Computed values

* YCuZn (Cmcm): GGA-PBEsol formation energy from the elements -0.31 eV atom⁻¹
* calcium gallium phosphide (Ca₄GaP) (P4/mmm, #123): GGA-PBEsol lowest zone-center optical phonon frequency (negative if imaginary) 63.00 cm-1
* tin telluride (SnTe) (R3̄m, #166), (0001)-plane biaxial strain: +1.5%: r2SCAN+rVV10 (remark: without LO-TO splitting) top zone-centre optical mode 165 cm-1
* W-Rh compound WRh₃ (P6₃/mmc, #194): BEEF-vdW lowest zone-center optical phonon frequency (negative if imaginary) 100.6 cm-1
* Mo-Pd compound MoPd₃ (I4/mmm, #139): EAM (force field) (remark: without LO-TO splitting) top zone-centre optical mode 202 cm-1
* trirutile Ta₂MgO₆, uniaxially strained by -0.8% along [110]: r²SCAN (remark: without LO-TO splitting) top zone-centre optical mode 897 cm-1
* Sc2Sn (P63/mmc): r2SCAN+SOC theoretical bandgap 0.00 eV
* yttrium silver germanide (YAg₃Ge) (P4mm, #99): GGA-PBEsol lowest zone-center optical phonon frequency (negative if imaginary) 86.03 cm-1
* beryllium cadmium sulfide (BeCd₃S₄) (I4̄2m, #121), at the lattice parameters of BeCd₃Se₄: r²SCAN lowest zone-center optical phonon frequency (negative if imaginary) 66.46 cm-1, direction-averaged optical dielectric constant 5.507, directionally averaged long-wavelength refractive index 2.347
* LiLu2AuO2Te2 (P-4m2): LDA formation energy from the elements -2.10 eV atom⁻¹
* potassium lithium antimonide (KLi₂Sb) (R3̄m, #166): AM05 electron band mass 0.20 m_e
* Ir-Rh-Cd-Pb compound IrRhCdPb (F4̄3m, #216): r²SCAN mass density 14.69 g cm⁻³, ⟨dNN⟩ 2.826 Å, lattice parameter a 6.526 Å, mean Pb-site bond distance (CN = 8) 2.826 Å
* Cd₃S₂Se (P6₃mc, #186): GGA-PBEsol lowest zone-center optical phonon frequency (negative if imaginary) 22.63 cm-1, mean phonon thermal conductivity κph at a temperature of 300 K 7.712 W/mK, c-axis lattice thermal conductivity at 300 K 6.596 W/mK, average lattice thermal conductivity of the isotopically pure crystal at 300 K 7.950 W/mK
* HfWC (P31m): GGA-PBEsol bulk modulus 262 GPa
* Sr-Pb-Bi compound SrPb₂Bi (P4/mmm, #123), (110)-plane biaxial strain: +1.6%: GGA-PBEsol lattice parameter a 4.910 Å, unit cell dimension c 5.188 Å, mass density 9.441 g cm⁻³, ⟨dNN⟩ 3.428 Å, minimum distance from Sr to its nearest neighbors 3.428 Å, first-shell Sr bond distance (max.) 3.572 Å
* ordered Cd₀.₆Hg₀.₄Se (R3m, #160): vdW-DF3-opt2 lowest zone-center optical phonon frequency (negative if imaginary) 16.64 cm-1
* La-Ga-Al compound LaGa₂Al₄ (Cmmm, #65): r²SCAN formation energy from the elements -0.32 eV atom⁻¹
* Ti4PAsBiSb (P2/m), -3% biaxial strain in the (001) plane: LDA theoretical bandgap 0.00 eV
* alpha-PbO2-type GeO₂ (Pbcn, #60), (001)-plane biaxial strain: +0.75%: r²SCAN first-shell O bond distance (max.) 1.950 Å, strain along the (001) plane normal -0.513 %
* Mo-Al compound MoAl₂ (Cmmm, #65): HSE DOS near EF (about ±0.2 eV) 0.431 states/eV per atom, G_VRH 92.44 GPa, E_VRH 231.2 GPa, Poisson's ratio (Voigt–Reuss–Hill average) 0.250, longitudinal wave velocity of the polycrystalline aggregate 7.076 km/s, polycrystalline shear wave velocity 4.083 km/s
* ZrTaNb4N6 (P-6m2): GAM DOS near EF (about ±0.4 eV) 0.270 states/eV per atom
* Zr₄Si₂CN (P3̄m1, #164): HSE V/N 15.6 Å^3/atom
* lead lanthanum titanium oxide (PbLa₂TiO₆) (R3̄, #148): SevenNet-0 (machine-learned potential) V/N 15.4 Å^3/atom
* L12 InNi₃, uniaxially strained by +1% along [110]: MACE-MPA-0 (machine-learned potential) lowest zone-center optical phonon frequency (negative if imaginary) 114.7 cm-1
* nickel copper antimonide (NiCuSb₂) (P3̄m1, #164): r²SCAN lattice parameter a 4.064 Å, unit cell dimension c 5.106 Å, mass density 8.318 g cm⁻³, ⟨dNN⟩ 2.583 Å, minimum distance from Sb to its nearest neighbors 2.614 Å, first-shell Sb bond distance (max.) 2.732 Å [measured: a = 4.057, c = 5.134 Å (300 K, synchrotron powder XRD)]
* AlTlCu₂Se₂S₂ (P1, #1): GGA-PBEsol polycrystalline shear wave velocity 2.117 km/s, θD^el 254.9 K
* TaB2 (I41/amd): MACE-MPA-0 (machine-learned potential) lowest zone-center optical phonon frequency (negative if imaginary) 155.9 cm-1
* strontium nickel silicide (SrNi₂Si₂) (I4/mmm, #139), (001)-plane biaxial strain: -2.4%: HSE lowest zone-center optical phonon frequency (negative if imaginary) 119.0 cm-1
* CdBaB₂O₅ (C2, #5): SevenNet-0 (machine-learned potential) bulk modulus 44 GPa
* ordered SrGa₁.₅Al₂.₅ (P4̄m2, #115): WC V/N 21.3 Å^3/atom
* molybdenum aluminum nitride (MoAlN₂) (P3m1, #156): LAK theoretical bandgap 0.00 eV
* scandium indium yttrium nitride (Sc₂InYN₄) (P4mm, #99): PET-MAD-S 1.6 (machine-learned potential) G_VRH 119.7 GPa, E_VRH 290.4 GPa, stiffness matrix element C11 353.6 GPa, stiffness matrix element C12 67.65 GPa, stiffness matrix element C13 104.2 GPa, stiffness matrix element C33 265.5 GPa